Calculated properties

In3TiGa5Sb9 (space group Cc, No. 9), well-separated dopants / PBE0 (remark: doubtful: it includes the strain energy of another functional's geometry) / pair interaction energy E_int (negative values indicate attraction): -0.016 eV
YBiO2I2 (space group P4mm, No. 99), ultrathin sheet, 1 layer thick / HSE06+D3 (remark: doubtful) / valence band maximum below the vacuum level: 6.79 eV
ordered In0.8Al0.2N(0 1 0) surface (space group Cm, No. 8), thickness t = 5.1 Å / HSE06 hybrid DFT / EA: 4.19 eV
V5Se4(1 1 0) surface (space group I4/m, No. 87), thickness t = 6.5 Å / DFT (PBEsol) / DOS near EF (about ±0.2 eV): 0.885 states/eV per atom / spin polarization near the Fermi level: 41.09 % / max. atomic spin moment ms: 0.911 Bohr magnetons
YZrSb (space group I4/mmm, No. 139), Bi-on-Sb substitution, 1/10 substitution / r2SCAN+D3(BJ)-ATM / ΔE_sub: 0.78 eV
Y3PtAu2In3 (space group P-62m, No. 189) / r2SCAN meta-GGA / theoretical band gap Eg: 0.00 eV
Cs2Ag2TiTe4 (space group P2, No. 3) / r2SCAN meta-GGA / directionally averaged hole effective mass (harmonic mean): 0.693 m_e
FePt2Pd2Ni3 (space group P2/m) / HSE06 hybrid DFT / DOS near EF (about ±0.4 eV): 0.287 states/eV per atom / spin polarization near the Fermi level: -5.09 % / max. atomic spin moment ms: 3.580 Bohr magnetons
InGa2AsSb2(1 0 0) surface (space group Imm2, No. 44), thickness t = 8.6 Å / PBEsol+D3(BJ) / valence band maximum below the vacuum level: 4.77 eV
Ta3WSe8 (space group Cm, No. 8), neutral missing Se atom (site 8 of 8), 36-site supercell / HSE06+D3(BJ) / DOS near EF (about ±0.4 eV): 0.222 states/eV per atom
MgZn3W4N8 (space group C2/m) / HSE06 hybrid DFT (remark: doubtful: it includes the strain energy of another functional's geometry) / mixing enthalpy with respect to P63/mmc MgWN2 and P63/mmc ZnWN2: -1.299 meV/atom
UPTe (space group I4/mmm, No. 139) / DFT (PBEsol) / lattice parameter a: 4.013 Å / c-axis length: 16.50 Å; vs measured: a = 4.1, c = 17.026 Å (powder, X-ray diffraction)